DFT results

At the LDA (VWN) level, an ultrathin sheet of CdSe shows a calculated minimum direct band gap of 1.461 eV.

At the HSE06@PBE level, Ge2SSe (Pmn21) shows a calculated minimum direct band gap of 1.690 eV. Measurements on Ge2SSe (alloy, Pnma) find a smallest direct gap of 1.38 eV (polarised absorption and photoreflectance).